Computed values

| Crystal | Space group | Case | Theory | Remark | Result | experiment |
|---|---|---|---|---|---|---|
| NbW3CN3 | Pmm2 | - | DFT-LDA | - | enthalpy of formation -0.75 eV/atom | - |
| WSi | P4/nmm | +2% uniaxial strain along [100] | HSE06 hybrid DFT | - | lowest ω_opt(Γ) (< 0 if imaginary) 172.6 1/cm | - |
| LaPd₃Au₂ | #191 | - | HSE06 hybrid DFT | - | electronic density of states near the Fermi level (within about 0.2 eV) 0.240 states/eV per atom | - |
| AlB₃N₃As | #160 | - | MACE-MPA-0 (machine-learned potential) | - | enthalpy of formation -0.45 eV/atom | - |
| SnGeSi₈ | #8 | - | N12 | - | enthalpy of formation 0.06 eV/atom | - |
| CoPdSn₂ | #164 | - | DFT (PBEsol) | - | K_0 131 GPa | - |
| LaTeF | P63/mmc | - | PET-MAD-S 1.6 (machine-learned potential) | - | elastic stiffness c44 31.67 GPa; Hill-averaged Poisson ratio 0.289; v_L (polycrystal) 4.189 km s⁻¹; S-wave velocity of the polycrystalline material 2.283 km s⁻¹; Debye temperature from elastic constants 262.3 K | - |
| Li3NbO4 | I4/mmm | at 6 GPa | HSE06 hybrid DFT | - | calculated E_g (direct) 2.722 eV | - |
| theta-manganese mononitride | - | +1.6% equibiaxial strain in (001) | r2SCAN meta-GGA | - | cell parameter a 3.024 angstrom; unit-cell parameter c 4.113 angstrom; theoretical density 6.088 g/cm3; mean nearest-neighbor separation 2.056 angstrom; shortest Mn–neighbor distance in the first coordination shell 2.056 angstrom; distance from manganese to the furthest atom in its first coordination sphere 2.138 angstrom | unstrained MnN (I4/mmm): a = 2.994, c = 4.175 Å (synchrotron powder X-ray diffraction) |
| Cd₂SnSiAs₄ | #82 | - | PBEsol+D3(BJ) | - | mean atomic volume 25.4 Å³ per atom | - |
| BaCu4As2 | Cmmm | - | HSE12s+SOC | - | electronic density of states near the Fermi level (within about 0.2 eV) 0.280 states/eV per atom | - |
| Sc₂BiSb₅S₁₂ | #1 | - | DFT (PBEsol) | - | enthalpy of formation -0.67 eV/atom | - |
| ZrMoSe₄ | #187 | - | BEEF-vdW | - | lowest ω_opt(Γ) (< 0 if imaginary) 11.18 1/cm | - |
| Cu₂CdSiS₂Se₂ | #42 | 2 GPa | DFT-LDA | - | mean atomic volume 19.2 Å³ per atom | - |
| WC-type ZrSe | P-6m2 | - | r2SCAN+D3(BJ)-ATM | - | calculated band gap 0.00 eV | - |
| Ga₄PAs₂Sb | #82 | [110] axis strained uniaxially by -1% | TASK | - | calculated E_g (direct) 1.325 eV | - |
| Ca₃MgO₄ | #65 | - | MACE-MPA-0 (machine-learned potential) | - | mean atomic volume 13.1 Å³ per atom | - |
| Al4NAs2Sb | I-42m | at 0.5 GPa | HSE06 hybrid DFT | - | calculated band gap 1.37 eV | - |
| zinc monoxide | #160 | - | r2SCAN meta-GGA | doubtful | average electronic part of the relative permittivity 4.405; directionally averaged long-wavelength refractive index 2.099 | ZnO (P63mc): electronic permittivity 3.7 (optical frequencies); ZnO (phase not stated): refractive index 2.01 (at 589 nm, hexagonal) |
| K₂MnH₅ | #123 | - | r2SCAN meta-GGA | not the ground state; doubtful: it relaxed to a cell whose proportions differ from the given one's by over 8% | mean atomic volume 16.1 Å³ per atom | - |
| LuO₂ | #12 | - | CAM-B3LYP | - | calculated E_g (direct) 9.309 eV | - |
| CaMg2CdO4 | Cmmm | -3% biaxial strain in the (001) plane | DFT (PBEsol) | - | strain energy 18.77 meV/atom; mean in-plane normal stress in the tension-positive convention -8.959 GPa | - |
| RhSn₂ | #140 | - | TM | - | electronic density of states near the Fermi level (within about 0.2 eV) 0.389 states/eV per atom | - |
| BaAg₂SiTeS₂Se | #8 | - | DFT (PBEsol) | - | enthalpy of formation -0.76 eV/atom | - |